DFT results

PET-OMat-S+D3(BJ) (machine-learned potential) predicts that delta-GaSe in P63mc has a cell volume per atom of 24.5 Å³ per atom. Measurements on it find a volume of 24.41 Å³/atom (diffraction). PBEsol predicts that monoclinic Sc4PAsSb2 in P2/m, No. 10 has a cell volume per atom of 21.5 Å³ per atom. TPSS gives rhombohedral Ta2CAs in R3m, No. 160 a cell volume per atom of 14.2 Å³ per atom. PBEsol predicts that half-Heusler FeTiTe has a cell volume per atom of 16.5 Å³ per atom. PBEsol gives rhombohedral Mo3NbTi in R3m, No. 160 a cell volume per atom of 15.7 Å³ per atom. r2SCAN+D3(BJ) gives B-vanadium pentoxide a cell volume per atom of 10.1 Å³ per atom. When V2O5 (Pmmn) is measured, the volume is 12.65 Å³/atom (diffraction). SevenNet-l3i5 (machine-learned potential) predicts that Mg2Zn2SnGeO8 in C2/m has a cell volume per atom of 11.4 Å³ per atom. r2SCAN gives Pd8TeS in P-4 (-0.8% biaxial strain in the (001) plane) a cell volume per atom of 16.0 Å³ per atom. PBEsol gives 9R perovskite barium metasilicate (-3% uniaxial strain along [1-100]) a cell volume per atom of 11.5 Å³ per atom. PET-MAD-S 1.6 (machine-learned potential) gives orthorhombic Hg2Cd3S4Te in Imm2, No. 44 (at 1 GPa) a cell volume per atom of 26.9 Å³ per atom. HSE06 gives MnPb4 in Im-3m a cell volume per atom of 30.5 Å³ per atom. GFN1-xTB (tight binding) gives Be4CdTe5 in I-4m2 a cell volume per atom of 23.6 Å³ per atom.